DFT results

monoclinic Lu4AlSiNO8 (P21/c)
functional: r2SCAN meta-GGA
calculated band-gap energy: 4.17 eV

nickel orthosilicate spinel, 5 GPa
functional: mBJ
largest atomic spin magnetic moment: 1.775 μB
measured: Ni2SiO4 (Pnma): ordered moment = 2.08 μB (for Ni, the larger of two sites' moments, at 2 K, by neutron diffraction, on a powder)

Nb15Co (Cmmm), +1.6% uniaxial strain along [010]
functional: GGA-PBEsol
N(E) within ~0.4 eV of E_F: 1.151 states/eV per atom
energy difference ΔE with respect to the unstrained lattice: 1.483 meV per atom
uniaxial tensile stress (negative in compression): 1.754 GPa

rhombohedral tin disulfide (R-3m)
functional: r2SCAN meta-GGA
CBM effective mass: 0.50 m_e

orthorhombic La2AsTe (Cmme)
functional: r2SCAN meta-GGA
B_0: 63 GPa

tetragonal InCuFe2S4 (I-42m), ε_biax = +0.75% in the (001) plane
functional: GGA-PBEsol
magnetization M: 0.00 μ_B/atom

trigonal Mo2SSe3 (P3m1), ε_biax = +3% in the (0001) plane
functional: r²SCAN+D3(BJ)
remark: without LO-TO splitting
highest phonon wavenumber at q = 0 (without LO–TO splitting): 424 cm⁻¹

monoclinic C6H14O5 (C2), 4.5 GPa
functional: PET-OMat-S+D3(BJ) (machine-learned potential)
V/N: 6.5 A^3/atom
measured: C6H14O5 (C2) at ambient pressure: volume = 7.92 Å³/atom (296 K, diffraction)

rhombohedral CaLaPTe (R3m)
functional: AM05+U
calculated band-gap energy: 0.72 eV

C3HClTe3 (P21/c), at 4 GPa
functional: HSEsol+SOC
calculated band-gap energy: 1.07 eV

cubic In2MnZnF6 (Fm-3m)
functional: HSEsol
largest atomic spin magnetic moment: 4.440 μB

trigonal CaSrSc4O8 (P-31m)
functional: GGA-PBEsol
min. optical phonon freq. at Γ (imag. as negative): -152.5 cm⁻¹